Simulation summary

We ran HSE06 hybrid DFT on La2MnRhO6 (space group C2/m) and found that its calculated band gap is 1.56 eV.
When Ni$_{3}$Si$_{7}$P$_{10}$ (space group C2) is calculated with r2SCAN meta-GGA, the volume is 17.2 Å³ per atom.
When BiTl$_{5}$Ca$_{2}$ (space group I4/mmm) is calculated with r2SCAN meta-GGA, the volume is 28.9 Å³ per atom.
When BiNaTeS (space group R3m) is calculated with HSE06 hybrid DFT, the calculated least direct gap is 2.09 eV.
When zinc nitrate (space group Pa-3) is calculated with r2SCAN meta-GGA, the change of the mean refractive index with pressure is 7.58 10⁻³ per GPa, the largest stress-optic coefficient is 43.66 per TPa, the largest acousto-optic figure of merit for longitudinal sound is 5.45 10⁻¹⁵ s³/kg and the largest Brillouin figure n⁷p²/ρv is 170.8 10⁻⁹ m² s/kg.
We ran r2SCAN+rVV10 on Zr$_{2}$AgS$_{3}$Cl$_{3}$ (space group P31m) and found that its volume is 24.7 Å³ per atom.
We ran r2SCAN+rVV10 on BiPb$_{2}$KTe (space group R3m) and found that its calculated band gap is 0.31 eV.
When Ga$_{2}$CaBr$_{5}$Cl (space group P1) is calculated with r2SCAN+rVV10, the density is 3.62 g/cm³, the energy above competing phases is 25 meV/atom and the cohesive energy is 3.28 eV/atom.
When ordered CaZr$_{0.5}$Ti$_{0.5}$O$_{3}$ (space group R3) is calculated with r2SCAN meta-GGA, the highest vibration at Γ, without the longitudinal shift is 676 cm⁻¹, the scattering efficiency of the strongest Raman line between 120 and 400 cm⁻¹ is 71.8 10⁻⁹ per cm and steradian, the scattering efficiency of all the Raman lines between 120 and 400 cm⁻¹, longitudinal ones aside is 323.2 10⁻⁹ per cm and steradian and the share of the strongest Raman line between 120 and 400 cm⁻¹ in the spectrum's area is 11 %.
When CdFr$_{4}$P$_{2}$ (space group R-3m) (start: r²SCAN) is calculated with GW (G₀W₀@r2SCAN), the calculated band gap is 1.11 eV.
We ran r2SCAN+rVV10 on K3PdCl5 (space group Pnma) and found that its volume is 28.7 Å³ per atom.
We ran PBEsol with the coupling to phonons on AgSe$_{2}$ (space group Pnnm) and found that its Sommerfeld coefficient γ is 4.97 mJ/(mol K²).
We ran r2SCAN meta-GGA on Zr3Pb (space group Pm-3n) and found that its largest atomic moment is 0.18 μB, its magnetisation is 0.13 T, its size of the spin polarisation at Fermi level is 25 % and its lead of parallel spins over the best other order is 11 meV per magnetic atom.
When BaGe$_{2}$S$_{5}$ (space group Fd-3m) is calculated with r2SCAN+rVV10, the volume is 26.0 Å³ per atom. As measured, it has a volume of 25.84 Å³/atom (diffraction).
We ran HSE06 hybrid DFT on ZnMnBa$_{2}$Sb$_{2}$F$_{2}$ (space group P-4m2) and found that its calculated band gap is 1.44 eV.
When TaInSe$_{2}$ (space group P6$_{3}$/mmc) is calculated with r2SCAN+rVV10, the density is 8.04 g/cm³, the energy above competing phases is -11 meV/atom, the cohesive energy is 4.84 eV/atom and the states at Fermi level is 0.39 per eV per atom.